compound & space group & case & functional & remark & result & expt. \\
\hline
MgSiO3 & R-3c & - & GGA-PBE & - & m$_h$* (harmonic average over directions) 2.764 m_0 & - \\
cubic C1 Rh3 Y1 & Pm-3m, no. 221 & - & GGA-PBEsol & - & lowest q = 0 optical phonon frequency ν$_{opt}$ (minus sign if imaginary) 119.5 cm-1 & - \\
hcp Mg & P63/mmc & +0.5% biaxial strain in the (0001) plane & SevenNet-l3i5 (machine-learned potential) & - & lowest q = 0 optical phonon frequency ν$_{opt}$ (minus sign if imaginary) 111.3 cm-1 & - \\
tetragonal Hf$_2$Si (dihafnium silicide) & I4/mcm, no. 140 & - & PET-OMat-S (machine-learned potential) & - & cell volume per atom 18.7 A^3/atom & - \\
CsCl-type RhZn & - & - & GGA-PBEsol & - & length of lattice vector a 2.975 Å; theoretical density 10.61 g/cm³; mean nearest-neighbor separation 2.577 Å; mean bond length at the Zn site for 8-fold coordination 2.577 Å & a = 3.009 Å (X-ray diffraction) \\
tetragonal germanium dioxide & - & - & GGA-PBEsol & - & c$_{13}$ 166.8 GPa; c$_{33}$ 533.4 GPa; c$_{44}$ 142.2 GPa; ν (Hill average) 0.258; polycrystalline longitudinal sound velocity 8.152 km s⁻¹; transverse sound velocity v$_t$ of the polycrystalline aggregate 4.659 km s⁻¹ & C13 187.4 GPa (rutile structure, 298 K), C33 599.4 GPa (single crystal, ultrasonics), C44 161.5 GPa (single crystal, ultrasonics), Poisson's ratio 0.26 (tetragonal, isotropic average), longitudinal speed of sound 8.56 km/s (rutile, 293 K, Hill average of single-crystal elastic constants, ultrasonic pulse), transverse speed of sound 4.9 km/s (rutile, 298 K) \\
rock-salt strontium selenide & - & +1.5% strain applied along the [001] axis & WC & doubtful & conduction-band effective mass 0.38 m_0 & - \\
rhombohedral K1 La1 Te2 & R-3m, no. 166 & - & GGA-PBEsol & - & enthalpy of formation -1.45 eV atom⁻¹ & - \\
tetragonal Ru1 Ta2 W1 & P4/mmm, no. 123 & - & GGA-PBEsol & doubtful & average Fermi velocity 3.567 10⁵ m/s & - \\
B2NAs & P-4m2 & at 3 GPa & DFT-LDA & - & cell volume per atom 9.1 A^3/atom & - \\
zinc-blende boron phosphide & - & - & HSE & - & theoretical bandgap energy 1.98 eV & band gap 2.0 eV (298 K) \\
D03 Cu$_3$Al & - & (001) plane strained biaxially by +2.4% & PET-OMat-S (machine-learned potential) & - & cell volume per atom 12.5 A^3/atom & - \\
rhombohedral C2 Si1 Ti1 & R3m, no. 160 & - & GGA-PBE & - & m$_h$* (harmonic average over directions) 1.421 m_0 & - \\
cubic Be$_2$C (beryllium carbide) & Fm-3m, no. 225 & (001)-plane biaxial strain: +3%, cell clamped out of plane & PET-OMat-S (machine-learned potential) & - & strain energy 20.76 meV per atom; half-trace of the in-plane stress tensor (compression negative) 15.02 GPa & - \\
hexagonal close-packed zinc & - & - & r²SCAN & - & electronic density of states near the Fermi level (within about 0.2 eV) 0.166 states/eV per atom; direction-averaged ω$_p$ 9.312 eV; ab-plane unscreened plasma frequency 8.557 eV; c-axis unscreened plasma energy 10.66 eV; orientationally averaged ρλ figure of merit 9.330 10⁻¹⁶ Ω m²; ρ$_{0λ}$ within the basal plane 10.63 10⁻¹⁶ Ω m² & plasma energy 10 eV, plasma energy 10.01 eV \\
tetragonal Al2 Cu1 Ni1 & P4/mmm, no. 123 & - & revPBE & - & lowest q = 0 optical phonon frequency ν$_{opt}$ (minus sign if imaginary) 136.4 cm-1 & - \\
cubic LaB$_6$ (lanthanum hexaboride) & Pm-3m, no. 221 & +3% strain applied along the [001] axis & GGA-PBEsol & - & theoretical bandgap energy 0.00 eV & - \\
tetragonal Al1 Co1 Rh1 Ti1 & P4mm, no. 99 & - & GGA-PBE & - & electronic density of states near the Fermi level (within about 0.2 eV) 0.658 states/eV per atom; average Fermi velocity 2.602 10⁵ m/s; direction-averaged ω$_p$ 3.238 eV; ab-plane unscreened plasma frequency 3.674 eV; orientationally averaged ρλ figure of merit 14.71 10⁻¹⁶ Ω m²; ρ$_{0λ}$ within the basal plane 11.26 10⁻¹⁶ Ω m² & - \\
tetragonal TaP (tantalum phosphide) & I4$_1$md, no. 109 & external pressure of 2 GPa & r²SCAN & - & theoretical bandgap energy 0.00 eV & TaP (I41md) at ambient pressure: band gap 0 eV (metallic, no gap) \\
tetragonal Al1 Ga1 Sb2 & I-42d, no. 122 & - & GGA-PBEsol & - & cell volume per atom 29.0 A^3/atom & - \\
NaLi2Sb & Fm-3m & - & GGA-PBEsol & - & m$_h$* (harmonic average over directions) 0.237 m_0 & - \\
tetragonal CaMoO$_4$ (calcium molybdate) & I4$_1$/a, no. 88 & in the unit cell of SrMoO$_4$ & GGA-PBEsol & - & conduction-band effective mass 2.28 m_0 & - \\
rock-salt scandium nitride & - & (001) plane strained biaxially by +0.75% & PW91 & - & electronic density of states near the Fermi level (within about 0.2 eV) 0.021 states/eV per atom; strain energy 1.572 meV per atom; half-trace of the in-plane stress tensor (compression negative) 3.133 GPa & - \\
cubic CaCl$_2$ (calcium chloride) & Fm-3m, no. 225 & - & revPBE+D3 & - & polycrystalline shear modulus in the Voigt-Reuss-Hill approximation 13.79 GPa; Young's modulus E in the Hill approximation 37.20 GPa; c$_{11}$ 93.66 GPa; c$_{12}$ 14.71 GPa; c$_{44}$ 5.55 GPa & - \\